Calculated properties

| Compound | Space group | Method | E_f [eV/atom] | measured |
|---|---|---|---|---|
| Zr3SbH | P63/mmc | r2SCAN | -0.48 | - |
| NaAuF4 | P4/mcc | r2SCAN | -1.85 | - |
| ThCr2Si2-type CeNi2As2 | - | r2SCAN | -0.86 | - |
| Cs2NaGaBr6 | Fm-3m | r²SCAN+rVV10 | -1.58 | - |
| ZrFeH4 | Cmc21 | r2SCAN | -0.28 | - |
| KCuH2 | I4/mcm | r2SCAN | -0.07 | - |
| Ni13In9 | C2/m | r2SCAN | -0.13 | - |
| calcium metagermanate | C2/c | r2SCAN | -2.52 | CaGeO3 (P-1): formation enthalpy = -1280 kJ/mol (298 K, thermochemical tables) |
| Rb2LiScF6 | Fm-3m | HSE06 | -3.46 | - |
| V2OCl2 | Fddd | r²SCAN+U | -1.61 | - |
| Cs2InSbBr6 | Fm-3m | HSEsol | -1.22 | - |
| Rb2ScGaCl6 | Fm-3m | r²SCAN+rVV10 | -2.10 | - |
| Ca2Bi4O7I2 | Cmm2 | r²SCAN+rVV10 | -1.67 | - |
| KCoO2 | P21 | r²SCAN+U | -1.40 | - |
| CaAu7Si2 | Cmmm | r2SCAN | -0.29 | - |
| lithium trichlorostannate | R3c | HSEsol | -1.41 | - |